First-principles data

1. hexagonal Co3Si (space group P63/mmc, hexagonal), +2.4% uniaxial strain parallel to [0001]: HISS average DOS within approximately ±0.2 eV of the Fermi level 0.447 states/eV per atom, strain energy per atom 8.596 meV/atom, σ_uniaxial (tensile > 0) 11.72 GPa
2. tetragonal BiCa2OSbSr2 (space group I4mm, tetragonal), -1% uniaxial strain parallel to [001]: r2SCAN (remark: doubtful) static dielectric constant ε0 18.0
3. rhombohedral S5Se3Sn3Ti (space group R3m, rhombohedral): r2SCAN formation enthalpy -0.66 eV/atom
4. triclinic Cs2Hf2Hg3S8 (space group P-1, triclinic): PBEsol atomic volume 28.5 Å^3/atom
5. monoclinic AsBi3Sn2Zn2 (space group C2, monoclinic): HISS atomic volume 31.5 Å^3/atom
6. tetragonal AlIn2LaZn (space group I-4m2, tetragonal): PBEsol formation enthalpy -0.31 eV/atom
7. orthorhombic CuTi (space group Pmma, orthorhombic): PET-OMat-S (machine-learned potential) (remark: doubtful: it relaxed to a cell whose proportions differ from the given one's by over 8%) G_Hill 44.82 GPa, aggregate Young's modulus Y (VRH) 119.8 GPa, Poisson's ratio νH in the Hill approximation 0.336, polycrystalline P-wave velocity 5.292 km s⁻¹, speed of sound (shear waves, polycrystal) 2.628 km s⁻¹, Debye temperature derived from elastic moduli 362.2 K [measured: Cu0.5Ti0.5 (alloy, amorphous): Debye temperature = 326 K (calorimetric, melt-spun ribbon, from low-temperature T^3 term, pulse calorimetry); CuTi (amorphous): Young's modulus = 96.7 GPa (293 K), Poisson's ratio = 0.36 (293 K)]
8. hexagonal NiRhTa (space group P63/mmc, hexagonal): PBEsol C44 66.13 GPa, ħω_p (directional average) 2.592 eV, in-plane Drude plasma frequency 2.726 eV, ωp ∥ c 2.301 eV, direction-averaged ρλ 32.65 10⁻¹⁶ Ω m², (ρλ)_ab 30.71 10⁻¹⁶ Ω m²
9. trigonal AgAl8CuW2 (space group P312, trigonal): MS-B86bl average DOS within approximately ±0.4 eV of the Fermi level 0.490 states/eV per atom
10. orthorhombic H5KNa2Zn (space group Immm, orthorhombic): PET-MAD-S 1.6 (machine-learned potential) atomic volume 12.7 Å^3/atom
11. cubic La3OSn (space group Pm-3m, cubic): OFR2 formation enthalpy -1.64 eV/atom
12. orthorhombic CSi (space group Cmmm, orthorhombic): GFN1-xTB (tight binding) atomic volume 15.3 Å^3/atom [measured: CSi (R3m): volume = 10.33 Å³/atom (diffraction)]
13. tetragonal BaKO6Sc2 (space group P4/mmm, tetragonal): PBEsol average DOS within approximately ±0.2 eV of the Fermi level 1.322 states/eV per atom, G_Hill 41.59 GPa, aggregate Young's modulus Y (VRH) 111.1 GPa, Poisson's ratio νH in the Hill approximation 0.336, polycrystalline P-wave velocity 6.303 km s⁻¹, speed of sound (shear waves, polycrystal) 3.132 km s⁻¹
14. rhombohedral GePb3Se4 (space group R-3m, rhombohedral): GFN1-xTB (tight binding) lowest zone-centre optic mode frequency (negative when imaginary) -193.5 cm-1
15. Ga3Al3TeSe2S3 (space group P31m), -2% biaxial strain in the (0001) plane: r2SCAN+D3(BJ) a 6.320 Å, lattice constant c 8.195 Å, density ρ 3.936 g/cm3, ⟨dNN⟩ 2.385 Å, distance from aluminum to the closest atom in its first coordination shell 2.325 Å, longest Al–neighbour distance in the first coordination sphere 2.472 Å
16. triclinic Al4Br2ClIS4 (space group P1, triclinic): HSE06+D3 theoretical Eg 3.96 eV
17. tetragonal CsK2RbS2 (space group P4mm, tetragonal): PET-MAD-S 1.6 (machine-learned potential) G_Hill 7.22 GPa, aggregate Young's modulus Y (VRH) 19.06 GPa, C11 31.72 GPa, C12 4.62 GPa, C13 13.86 GPa, C33 31.63 GPa
18. La2CuC (space group Immm), on the lattice of La2RuC: PBEsol ⟨dNN⟩ 2.242 Å, average distance from the Cu site to its 2 nearest neighbors 1.944 Å
19. trigonal Cl6CsMoNa (space group P312, trigonal): TASK (remark: doubtful: the run may have ended in a false, metastable or unconverged electronic or spin state) average DOS within approximately ±0.2 eV of the Fermi level 0.850 states/eV per atom, spin polarization near EF 100 %, maximum local spin moment 1.918 Bohr magnetons
20. monoclinic Bi2SeTe2 (space group C2/m, monoclinic): DD-RSH-CAM theoretical Eg 0.55 eV [measured: Bi2SeTe2 (kawazulite, rhombohedral tetradymite-type, R-3m): band gap = 0.3 eV (single crystal, 295 K, infrared reflectance with Kramers-Kronig analysis)]
21. tetragonal GaRh2Ti (space group I4/mmm, tetragonal): vdW-DF-C09 average DOS within approximately ±0.2 eV of the Fermi level 0.307 states/eV per atom, mean Fermi velocity ⟨vF⟩ 5.763 10⁵ m/s
22. rhombohedral Al3As3In2P2 (space group R3m, rhombohedral): r2SCAN formation enthalpy -0.52 eV/atom
23. rhombohedral Ge5N8Sn (space group R-3m, rhombohedral): PBEsol Debye temperature derived from elastic moduli 712.7 K
24. trigonal Cu2SrZn2Zr (space group P-3m1, trigonal), lattice fixed to that of SrZrPt2Zn2: HSE06 average DOS within approximately ±0.2 eV of the Fermi level 0.574 states/eV per atom